Calculated properties

* Zn₅S₂SeTe₂(010) (Cm), 6.0 Å thick film: HSE12 ionization potential 6.36 eV
* Sc4InSeS2 (P2/m): HISS density of states within about 0.4 eV of the Fermi level 0.333 states/eV per atom
* MgScCu4 (F-43m), Ag substituting for Mg, 25% Ag: r2SCAN lattice constant a 6.983 Å, mean distance from the doped site to its 16 nearest neighbours 2.916 Å, change in volume per atom -0.819 %
* intermetallic Fe₂Ir(100) (C2/m), 12.5 Å thick film: MACE-MPA-0 (machine-learned potential) surface energy 2.68 J/m²
* Fe₂GeO₅(001) (Cmcm), 4.7 Å thick film: PBEsol density of states within about 0.2 eV of the Fermi level 0.228 states/eV per atom, spin polarisation near the Fermi level -10.70 %, largest spin moment on one atom 2.518 μB
* zirconium nickel silicide ZrNi₆Si₄ (P6̄m2): LDA (remark: doubtful: it includes the strain energy of another functional's geometry) energy of formation -0.75 eV per atom
* Cd₃Se₂Te (P31m), antimony substituting for cadmium (next to 4 Se), site fraction 1/18: MGGAC calculated gap between filled and empty levels 0.991 eV
* intermetallic YNiIn (P31m): PBEsol density of states within about 0.4 eV of the Fermi level 0.712 states/eV per atom
* Hf2AsP (R3m), (11-20) surface, 9.1 Å film: PBEsol surface energy 1.98 J/m²
* intermetallic Mg₄FeRh₅(101) (P4/mmm), 6.0 Å thick film: HSE06 calculated band gap 0.00 eV
* V2MoB6 (P6/mmm): AM05 density of states within about 0.4 eV of the Fermi level 0.435 states/eV per atom
* Bi₂Se₃O₁₀ (C2/c): PBEsol lattice constant a 15.90 Å, lattice constant b 7.541 Å, lattice constant c 7.994 Å, β of the conventional cell 112.3 ° [experiment: b = 7.438 Å (single crystal, 173 K, single-crystal X-ray diffraction, on the paper's own axes)]
* intermetallic TaIrAl (P6̄2m): PET-MAD-S 1.6 (machine-learned potential) energy of formation -0.74 eV per atom
* calcium titanium nitride CaTiN₂ (Pmmn), (100) face, 3.6 Å thick film: PBEsol electron affinity 1.61 eV
* UNi2In (Fm-3m): HSE12s density of states within about 0.2 eV of the Fermi level 0.805 states/eV per atom, mean Fermi velocity 3.522 10⁵ m/s
* intermetallic Ta₄CoAl(110) (P4/mcc), 8.8 Å thick film: r2SCAN density of states within about 0.2 eV of the Fermi level 1.096 states/eV per atom
* intermetallic TaWMo₄Al₂(112̄0) (R3̄m), 11.1 Å thick film: HSE06 calculated band gap 0.00 eV
* intermetallic Zr₂Sn (P4/nmm), antimony substituting for tin, site fraction 1/8: HSE06 density of states within about 0.4 eV of the Fermi level 0.621 states/eV per atom
* ZrMgGe₂O₇ (C2): r²SCAN0 calculated widest gap near the Fermi level 7.207 eV, calculated gap between filled and empty levels 7.207 eV
* intermetallic TiAu₄ (I4/m), hafnium substituting for gold, doped with 25% hafnium: PBEsol+DMFT largest lasting moment of a d shell in the paramagnet 0.293 μB, largest instantaneous moment of a d shell 1.677 μB
* Y4AsSe3 (I4/mmm), N substituting for Se (site 1 of 2), 1 in 12: SOGGA11 (remark: doubtful: it includes the strain energy of another functional's geometry) substitution energy 2.11 eV
* Th₂N₂Se(112̄0) (P3̄m1), 6.0 Å thick film: HISS ionization potential 4.59 eV
* Sr2AgO2Br (R-3m), (11-20) surface, 8.0 Å film: WC electron affinity 1.33 eV
* Hf3Ta2NbN6 (P3m1), O substituting for N (site 4 of 6), 1 in 24: optB86b-vdW density of states within about 0.4 eV of the Fermi level 0.291 states/eV per atom